Computed values

According to Eliashberg theory (on r²SCAN's linear response, with PBEsol's spin-orbit correction), intermetallic La2PtGa (Amm2, #38) (spin-orbit: if heavy) has a r2SCAN superconducting transition temperature from isotropic Eliashberg theory including any spin-orbit correction of 5.1 K, a r2SCAN superconducting critical temperature from the anisotropic Eliashberg equations with any spin–orbit coupling (SOC) correction applied of 5.4 K, a r2SCAN electron-phonon coupling constant λ including any spin-orbit correction of 1.03, a logarithmic average phonon frequency ω_log in r2SCAN, including any spin-orbit correction of 7.2 meV, a linear specific heat coefficient γel (r2SCAN, incl. any SOC correction) of 18.75 mJ/(mol K²) and a clean-limit London penetration depth (r2SCAN, with any spin-orbit correction) of 86 nm.
At the r2SCAN level, intermetallic SmAgIn2 (P4/mmm, #123) shows a formation energy from the elements of -0.43 eV atom⁻¹.
When Ag2SrGeS4 (tetragonal) is measured, the band gap is 1.73 eV. At the HSE06 level, Ag2SrGeS4 (I222, #23) shows a computed E_gap of 1.41 eV.
At the r²SCAN+rVV10 level, the (11-20) facet of Ag3SbTe3 (R-3, #148) shows a specific surface energy of 0.38 J/m2.
At the HSE06, on the structure from r²SCAN, of the electrons alone, at long wavelengths level, the gadolinium indium oxide Gd3InO6 (R-3, #148) shows an optical birefringence of 0.026 and a refractive index n of 1.938.
At the anisotropic Eliashberg theory in r²SCAN level, Y5Si3 (P63/mcm) shows a r2SCAN superconducting critical temperature from the anisotropic Eliashberg equations with any spin–orbit coupling (SOC) correction applied of 0.0 K.
In experiments on RhAl (Pm-3m), the density is 8.1 g/cm³ (X-ray). According to r2SCAN, B2 rhodium aluminide has a calculated density of 8.17 g/cm³, an energy relative to the most stable decomposition products of -177 meV atom⁻¹, a cohesive energy of 5.68 eV atom⁻¹ and a Fermi-level density of states of 0.217 per eV per atom.
According to HSE06 with spin-orbit coupling where it matters, at 300 K, the silver zinc indium telluride AgZn2InTe4 (I-4, #82) (carriers: electrons) has a HSE06 electron DOS mass of 0.10 m₀.
When AuTi (Pm-3m) is measured, the volume is 17.23 Å³/atom (diffraction). According to r2SCAN, B11 AuTi (P4/nmm, #129) has a cell volume per atom of 16.8 A^3/atom.
At the HSE06 level, the scandium gallium oxide Sc3Ga5O12 (Ia-3d, #230) shows a computed direct band gap of 5.45 eV.
At the r2SCAN level, the yttrium scandium nitride Y2ScN3 (P-3m1, #164) shows a formation energy from the elements of -1.98 eV atom⁻¹.
At the HSE06 level, AgMg2GaTe4 (I-42m) shows a computed direct band gap of 2.18 eV and a computed Eg (with SOC) of 1.94 eV.
At the r2SCAN level, the (211) facet of yttrium palladium selenide YPd3Se4 (Pm-3n, #223) shows a specific surface energy of 0.65 J/m2.
At the r²SCAN+rVV10 level, the (100) surface of PbLa2Te4 (I-42d) (remark: may be polar) shows a specific surface energy of 0.63 J/m2.
According to r²SCANh, the magnesium mercury oxide MgHgO2 (R-3m, #166) has a computed direct band gap of 3.60 eV, a computed Eg (with SOC) of 3.01 eV, a calculated density of 8.05 g/cm³ and an energy relative to the most stable decomposition products of 8 meV atom⁻¹.
According to linear response in r²SCAN, BaPd2In3 (P6/mmm) (spin-orbit: if heavy) has an electron-phonon coupling strength of 0.83.
According to G0W0@r²SCAN (with r²SCAN's spin-orbit coupling added), the strontium yttrium selenide SrY2Se4 (Pnma, #62) has a computed spin-orbit-corrected G0W0 minimum direct gap of 2.78 eV and a computed Eg,dir − Eg (G0W0+SOC) of 0.00 eV.
According to r2SCAN, sulvanite (VCu3S4) has a r2SCAN-calculated ε_inf of 6.84.
According to HSE06+D3, ZrGeTe3 (Pnma) has a magnetic moment of 0.00 Bohr magnetons per atom.
According to HSE06, ilmenite-type NaNbO3 (R-3) (temperature: 300) has a BTE-predicted c-direction phonon thermal conductivity κph at room temperature in HSE06 of 2.57 W/m-K.
According to r2SCAN, Zr2CuGeSi3 (Cmcm) has a color coordinate difference a* − b* of -2.1.
According to Boltzmann equation in r²SCAN+rVV10, Zn3Rb2SiP4 (C222, #21) has a fractional contribution of intermode tunnelling to κph at room temperature from the phonon Boltzmann equation in r2SCAN of 7.54 %, a κL anisotropy (max/min) at room temperature from the r²SCAN phonon BTE of 1.73, a smallest eigenvalue of the κL tensor at room temperature (r2SCAN-BTE) of 1.30 W/m-K, a r2SCAN Boltzmann-equation mean phonon linewidth relative to frequency at room temperature of 2.52 % and an isotropically averaged lattice contribution to the thermal conductivity at room temperature (vdW-corrected r2SCAN) of 1.93 W/m-K.
According to r²SCAN+rVV10, the bismuth aluminum sulfide Bi3AlS6 (P21/m, #11) (temperature: 300) has a lattice thermal conductivity κL in the c direction at room temperature from the phonon BTE with the r2SCAN functional of 0.92 W/m-K.
According to r2SCAN, GeSi3O8 (Immm, #71) has a cell volume per atom of 8.2 A^3/atom.